We ran PBE on rutile MnO2 (5 GPa) and found that its calculated band gap Eg is 0.0 eV. Experimentally, MnO2 (P42/mnm) at ambient pressure has a band gap of 0.26 eV (powder).
When Ta2B (I4/mcm, no. 140) is calculated with PET-OMat-S (machine-learned potential), the E_form is -0.5 eV per atom.
When Al2CuRu (P4/mmm, no. 123) (-3% isotropic strain within the (100) plane) is calculated with PBE (remark: without LO-TO splitting), the highest optical phonon frequency at Γ is 429 cm-1.
We ran SCAN on Ta2Co (Fm-3m, no. 225) (keeping the CoCu2 lattice) and found that its calculated band gap Eg is 0.0 eV. In experiments on unstrained Ta2Co (C16, I4/mcm), the band gap is 0 eV (a metal, no gap).
We ran PBE+rVV10L on GaCr3B4 (Pmmm, no. 47) and found that its volume is 9 A^3/atom.
When SnVS4 (Imma, no. 74) is calculated with PBEsol, the volume is 21 A^3/atom.
When In2Si2O7 (Fd-3m, no. 227) is calculated with r²SCAN, the volume is 10 A^3/atom. Experimentally, In2Si2O7 (C2/m) has a volume of 11.89 Å³/atom (300 K, diffraction).
We ran LDA on ZnMgSe2 (P3m1, no. 156) (+1.6% isotropic strain within the (0001) plane) and found that its calculated band gap Eg is 1.3 eV.
When IrNiSi4 (R-3m) (at 2 GPa) is calculated with SevenNet-0 (machine-learned potential), the volume is 14 A^3/atom.
We ran RPBE on rocksalt ZrN (Fm-3m, no. 225) and found that its volume is 12 A^3/atom. In the lab, it shows a volume of 11.99 Å³/atom (diffraction).
When SrPbRu2O6 (I-42m) is calculated with PBE, the electronic DOS in a window of about ±0.2 eV centered on the Fermi energy is 0.503 states/eV per atom, the spin polarization around the Fermi energy is -26.80 % and the maximum local spin moment is 1.134 μ_B.
We ran PBE on TbRhSi3 (I4mm) (+0.75% biaxial strain in the (001) plane) and found that its magnetic moment is 1.2 μ_B/atom.
When AlGaInN3 (Cm, no. 8) is calculated with HSE06@PBE, the calculated direct gap Eg,dir is 2.404 eV.
We ran PET-OMat-S (machine-learned potential) on ScBi2FeO6 (R3) (-1% biaxial strain in the (0001) plane) (remark: not the ground state) and found that its strain energy Es is 2.280 meV per atom and its mean in-plane stress (negative in compression) is -2.792 GPa.
We ran PBEsol on AuAgTe4 (P2/c) (+0.75% uniaxial strain along [010]) (remark: without LO-TO splitting) and found that its highest optical phonon frequency at Γ is 170 cm-1. When unstrained AuAgTe4 (P2/c) is measured, the highest zone-centre phonon is 158 cm⁻¹ (300 K, polarized Raman).
We ran PBEsol on GeSiS2Se2 (C2, no. 5) (under uniaxial strain of +1% in the [001] direction, other dimensions fixed) and found that its CBM effective mass is 0.56 m_e.
When NiRuHfSi2 (I-4m2, no. 119) is calculated with PBE, the volume is 15 A^3/atom.
We ran revTPSS on Al4CaSrSi4 (P2/m, no. 10) and found that its calculated band gap Eg is 0.0 eV.
When Cr2Nb2C3Si (P3m1) (+1% biaxial strain in the (0001) plane) is calculated with LDA, the electronic DOS in a window of about ±0.4 eV centered on the Fermi energy is 0.737 states/eV per atom, the spin polarization around the Fermi energy is 14.82 %, the maximum local spin moment is 1.171 μ_B, the strain energy Es is 2.308 meV per atom and the mean in-plane stress (negative in compression) is 3.389 GPa.
When Zr2LaNaO6 (Fm-3m, no. 225) is calculated with MACE-MPA-0+D3(BJ) (machine-learned potential), the volume is 14 A^3/atom.
When Al2PAs (Cm) is calculated with PET-OMAD-S (machine-learned potential), the volume is 22 A^3/atom.
We ran PBE on Hf2SrBaO6 (P4/mmm, no. 123) (ε_[110] = +1%, uniaxial) (remark: doubtful: the cells may differ in a second way, such as a distortion that only some of them made, so their differences needn't come from the stated change) and found that its lattice parameter a is 5.920 Å, its c lattice constant is 4.180 Å, its density is 7.685 g/cm³, its avg. NN distance rNN is 2.238 Å, its minimum distance from Sr to its nearest neighbors is 2.784 Å and its distance from Sr to its farthest first-shell neighbor is 3.110 Å.
When Cs2CuGaCl6 (Fm-3m) is calculated with AM05 (remark: doubtful: it includes the strain energy of another functional's geometry), the E_form is -1.3 eV per atom.
When GaY4N5 (R-3m, no. 166) is calculated with LDA, the CBM effective mass is 0.25 m_e.
We ran LDA on cubic SrZrO3 (Pm-3m) and found that its calculated direct gap Eg,dir is 3.533 eV.
We ran PBE on 1T-PdTe2 (1 GPa) and found that its volume is 26 A^3/atom. Experimentally, PdTe2 (P-3m1) at ambient pressure has a volume of 23.90 Å³/atom (113 K, diffraction).
When antifluorite Na2S (Fm-3m, no. 225) is calculated with r²SCAN, the calculated direct gap Eg,dir is 3.129 eV.
We ran r²SCAN on FePd (Pm-3m, no. 221) (remark: not the ground state) and found that its electronic DOS in a window of about ±0.2 eV centered on the Fermi energy is 1.050 states/eV per atom, its spin polarization around the Fermi energy is -74.44 % and its maximum local spin moment is 3.426 μ_B. In experiments on FePd (CuAu type, P4/mmm), the ordered moment is 2.9 μB (for Fe, ordered state).
We ran PBE+D4 on Al4TeSe2S (P3m1, no. 156) (remark: without LO-TO splitting) and found that its highest optical phonon frequency at Γ is 464 cm-1.
When CuGeAl2S5 (P3m1, no. 156) is calculated with rev-vdW-DF2, the E_form is -0.8 eV per atom.
When AlMo4Se8 (F-43m, no. 216) is calculated with MACE-MPA-0 (machine-learned potential), the bulk modulus B is 83 GPa.
We ran PBE on ScIn3O6 (P-3m1) and found that its bulk modulus B is 146 GPa.